Computed values

- Sc3GaN4 (I4/mmm), at 10 GPa: PET-OMat-S+D3(BJ) (machine-learned potential) wavenumber of the lowest-lying optical phonon at the Brillouin zone centre (negative if imaginary) 139.5 cm-1
- Mg6AgSn (P4/mmm): HSE03 wavenumber of the lowest-lying optical phonon at the Brillouin zone centre (negative if imaginary) 63.07 cm-1
- L12 PtNi3: DFT-HSE06 atomic volume 12.7 Å3/atom
- GaB4P4Sb (I-4): DFT-PBEsol (remark: without LO-TO splitting) highest Γ-point phonon frequency 738 cm-1
- orthorhombic TaTi2W3 (Amm2): DFT-r2SCAN ρ(300 K) 28.5 micro-ohm cm
- hexagonal ZnGeN2 (zinc germanium dinitride) (P63/mmc): DFT (LDA) atomic volume 12.5 Å3/atom; vs lab value: ZnGeN2 (Pna21): volume = 11.40 Å³/atom (diffraction)
- tetragonal ordered In0.5Ga0.5N (P-4m2), -2% (100) biaxial strain: DFT-PBEsol atomic volume 13.0 Å3/atom
- LaScNi2Sn2 (P-3m1), +0.75% shear strain between [11-20] and [0001]: DFT-r2SCAN average nearest-neighbor distance 2.750 angstrom, shortest Sn–neighbor distance in the first coordination shell 2.584 angstrom, longest Sn bond length in the first coordination shell 3.346 angstrom
- orthorhombic Ta2AuAl (Cmm2), in the unit cell of Ta2AuZn: DFT-PBEsol ρ(300 K) 25.2 micro-ohm cm
- monoclinic ZrTiHfS6 (Cm): r²SCAN+D3(BJ) calculated Eg 0.71 eV
- rhombohedral Ga4AlBN6 (R3): DFT (LDA) electron band mass 0.28 m_e
- trigonal ordered Ga0.25Al0.75As0.25Sb0.75 (P3m1), +2.4% uniaxial deformation along [0001]: DFT-PBEsol calculated Eg 0.00 eV
- tetragonal NbZn2Mg (P4/mmm): rMS-RPBEl density of states N(E) averaged over approximately EF ± 0.2 eV 0.466 states/eV per atom, average electron speed at the Fermi level 4.402 10⁵ m/s
- monoclinic CaHfSiO5 (C2/c): DFT-r2SCAN calculated Eg 5.59 eV
- Y4Ti4Si3Ge (I4mm): HSE03 calculated Eg 0.00 eV
- tetragonal CaCu2SiTe4 (I-42m): DFT-r2SCAN calculated smallest valence-to-conduction band gap at the same k-point 1.583 eV
- trigonal SrAg2Se2 (P-3m1): DFT-r2SCAN electron band mass 0.14 m_e
- trigonal Sc2YAlN4 (P3m1): AM05 mean clamped-ion dielectric constant 6.696, static refractive index n(0) averaged over directions 2.588, birefringence n∥ − n⊥ relative to the optic axis 0.037
- LaCa4Mg (P4/mmm): SevenNet-0 (machine-learned potential) wavenumber of the lowest-lying optical phonon at the Brillouin zone centre (negative if imaginary) 35.21 cm-1
- ZrTiAg (P4/mmm): EAM (force field) elastic constant C44 56.80 GPa, Poisson's ratio (Hill) 0.371, longitudinal sound speed in the polycrystalline material 4.553 km s⁻¹, polycrystalline shear wave velocity 2.062 km s⁻¹, Debye temperature (elastic) 256.8 K
- hexagonal Ti4PN2S (P-6m2): DFT (LDA) enthalpy of formation -1.90 eV atom⁻¹
- rhombohedral Na2HfTeO6 (R-3): DFT-HSE06 enthalpy of formation -2.11 eV atom⁻¹
- powellite (calcium molybdenum oxide): DFT-r2SCAN bulk elastic modulus 85 GPa; vs lab value: bulk modulus = 81 GPa (powellite, single crystal, 298 K, adiabatic)
- monoclinic ZnPdPtSi2 (C2): r²SCAN-L density of states N(E) averaged over approximately EF ± 0.4 eV 0.305 states/eV per atom, ΔH_mix relative to ZnPt2Si2 (C2/m) and ZnPd2Si2 (C2/m) -5.772 meV/atom